With HSE06+D3, we obtain for arsenic(III) sulfide (P2$_1$/c, #14) an atomic volume of 21.8 Å3/atom. When it is measured, the volume is 23.38 Å³/atom (diffraction).